Calculated properties

Compound  Symmetry  System  Functional  Remark  Result  lab value
CS14  R-3m, no. 166  at p = 1.5 GPa  PBEsol+D3(BJ)  -  calculated smallest direct gap 1.973 eV  -
NaHg2GaS4  I-42m, no. 121  -  hybrid DFT (HSE06)  -  calculated smallest direct gap 1.755 eV  -
PbSiO4  F-43m, no. 216  constrained to the SnSiO4 lattice  GW (G0W0 from HSE06)  -  calculated smallest direct gap 5.602 eV  -
Ca2ZrSnPN3  Pm  -  hybrid DFT (HSE06)  doubtful  calculated smallest direct gap 0.272 eV  -
C7H8S  P21, no. 4  +3.6% (010) biaxial strain, out-of-plane dimension fixed  r²SCAN+D3(BJ)  -  calculated smallest direct gap 3.868 eV  -
YIn5AlN7  R3m  -  evGW0@r²SCAN  -  calculated smallest direct gap 1.338 eV  -
YSc4InN6  P3m1, no. 156  -  TPSSh  -  calculated smallest direct gap 1.881 eV  -
C5H7N3O3  P21/c, no. 14  -  HSE06+D3(BJ)  -  calculated smallest direct gap 3.255 eV  -
C2H6Se6  P21/c, no. 14  uniaxial strain ε = -1% along [010]  HSE06+D3  -  calculated smallest direct gap 1.412 eV; energy relative to the unstrained cell 0.091 meV/atom; uniaxial stress, positive in tension -0.022 GPa  -
BeCd5O6  P3m1, no. 156  -  DFT (r2SCAN)  -  calculated smallest direct gap 0.380 eV  -
CaPb2Hf3O9  Cmmm, no. 65  at p = 1.5 GPa  vdW-DF-cx  -  calculated smallest direct gap 3.119 eV  -
CsK2Ag3C6  C2/m, no. 12  -  evGW0@r²SCAN  -  calculated smallest direct gap 4.787 eV  -
ilmenite nickel titanium trioxide  -  -  hybrid DFT (HSE06)  -  calculated smallest direct gap 4.415 eV; largest spin moment on one atom 1.724 μB  ordered moment 2.25 μB (ilmenite, for Ni)
In5BiSe9  Cm  -  r²SCAN+D3(BJ)  -  calculated smallest direct gap 1.429 eV  -
Na4TeO5  I4  +0.5% biaxial strain in the (110) plane  SCAN  -  calculated smallest direct gap 2.493 eV  -
HfTi2GeO8  Cmmm, no. 65  -  DD-PBE0  -  calculated smallest direct gap 3.345 eV  -
Ag3Zn2F7  I4/mmm, no. 139  -  DFT (r2SCAN)  -  calculated smallest direct gap 2.015 eV  -
Ag3CuS2  I41/a, no. 88  -  HSE12s  -  calculated smallest direct gap 2.054 eV  Ag3CuS2 (jalpaite, I41/amd): band gap 1.05 eV (298 K, direct)
NaCl  R3m  -  DFT (r2SCAN)  -  calculated smallest direct gap 5.537 eV  NaCl (NaCl type, Fm-3m): band gap 8.5 eV
NbVRu3Si2  R3m, no. 160  -  hybrid DFT (HSE06)  -  calculated smallest direct gap 1.364 eV  -
C4H6Cl10Ge4  P-1  on the lattice of C4H6Cl10Si4  rev-vdW-DF2  -  calculated smallest direct gap 3.955 eV  -
C20H8S2  P21/c  at 4 GPa  r²SCAN+rVV10  -  calculated smallest direct gap 2.105 eV  -
C16H22O8  P-1, no. 2  at p = 3 GPa  DFT (LDA)  -  calculated smallest direct gap 2.466 eV  -
BeCd3S4  I-42m, no. 121  uniaxial strain ε = +2% along [110]  PBEsol0  -  calculated smallest direct gap 3.185 eV  -
GaBPAs  Pmm2, no. 25  -  HSE03  -  calculated smallest direct gap 0.926 eV  -
ordered In0.5Ga0.5P  P3m1, no. 156  -  DFT (LDA)  -  calculated smallest direct gap 0.628 eV  In0.5Ga0.5P (alloy, F-43m): band gap 1.9 eV (295 K)
PbHg3STe3  Pmm2  -  hybrid DFT (HSE06)  -  calculated smallest direct gap 1.406 eV  -
bismuth sesquioxide (Bi2O3)  P-421c, no. 114  biaxially strained by +0.5% in the (001) plane  hybrid DFT (HSE06)  -  calculated smallest direct gap 2.646 eV  unstrained Bi2O3 (β, tetragonal, P-421c): band gap 2.58 eV
BaPbAl4S8  P422  -1.5% biaxial strain in the (100) plane  DFT (PBEsol)  -  calculated smallest direct gap 3.216 eV  -
C18H22Al2O4Se2  P-1  at 1 GPa  DD-r²SCANH  -  calculated smallest direct gap 6.428 eV  -
post-perovskite magnesium metagermanate  -  +2% (100) biaxial strain, out-of-plane dimension fixed  hybrid DFT (HSE06)  -  calculated smallest direct gap 4.386 eV; median energy of the optical transitions 12.35 eV  unstrained MgGeO3 (Pbca): optical gap 5.68 eV (polycrystal, 295 K, diffuse reflectance)
Ga5Al2P5Sb2  R3m, no. 160  -  hybrid DFT (HSE06)  -  calculated smallest direct gap 0.521 eV  -